compound; space group; case; measured; theory; remark; result
InGa₂As₃ (indium gallium arsenide); Cmc2₁, No. 36; -; -; GGA-PBEsol; -; formation energy -0.26 eV/atom
Ba2ZrSnO6; Fm-3m; at 8 GPa; -; GGA-PBEsol; doubtful; directionally averaged hole effective mass (harmonic mean) 1.148 m_0
body-centered cubic Nb; -; under 3 GPa; Nb (Im-3m) at ambient pressure: volume 18.07 Å³/atom (diffraction); GFN1-xTB (tight binding); -; average volume per atom 18.6 Å^3/atom
TiIr₂NbO₈ (titanium iridium niobium oxide); Cmmm, No. 65; -; -; r2SCAN meta-GGA; -; "lattice constant a 6.505 Å; b 6.522 Å; lattice constant c 6.232 Å; ρ 8.204 g/cm³; avg. NN distance r_NN 1.989 Å; minimum first-shell coordination distance d_min of Ti 1.966 Å"
AgCs₂SbBr₆; Fm3̄m, No. 225; same cell size and shape as Cs₂AgSbI₆; -; r2SCAN meta-GGA; -; m_e* 0.29 m_0
Al3PAs2; Imm2; -1% uniaxial strain along [010]; -; DFT-LDA; -; "directionally averaged hole effective mass (harmonic mean) 0.276 m_0; strain energy per atom 0.810 meV per atom; uniaxial stress (tension positive) -1.212 GPa"
PtCoB2; P21/m; -; -; DFT-LDA; -; DOS within ~0.2 eV of E_F 0.501 states/eV per atom
PtAgCuGa; Pmmm; -; -; GGA-PBEsol; -; average volume per atom 14.3 Å^3/atom
ReMoS₃Te; P3m1, No. 156; -; -; r2SCAN+rVV10; -; DOS within ~0.2 eV of E_F 0.345 states/eV per atom
BiSbTe3; -; sheet; -; DFT-LDA; -; CBM depth below vacuum 4.51 eV
Pb₂ZrTiO₆ (lead zirconium titanium oxide); I4/m, No. 87; biaxial ε_∥ = +1.6%, (001) plane; -; GGA-PBEsol; -; lattice strain perpendicular to the (001) planes -1.156 %
CuTa; Pm-3m; -; -; PET-OMat-S (machine-learned potential); -; "v_L (polycrystal) 4.033 km s⁻¹; polycrystalline shear wave velocity 1.371 km s⁻¹; θ_D from elastic constants 187.7 K"
Al₂B₂N₃Sb; Amm2, No. 38; -; -; DFT-LDA; -; DOS within ~0.2 eV of E_F 0.162 states/eV per atom
cubic GaN; -; -; GaN (P63mc): transverse speed of sound 4.44 km/s (from the single-crystal elastic constants), Debye temperature 600 K (298 K); MACE-MPA-0 (machine-learned potential); -; "polycrystalline shear wave velocity 4.055 km s⁻¹; θ_D from elastic constants 589.8 K"
ZrTiO4; P-421m; -; -; GLLB-SC; doubtful; m_e* 2.68 m_0
MgLiBi intermetallic; P4/nmm, No. 129; -; -; GGA-PBEsol; -; formation energy -0.40 eV/atom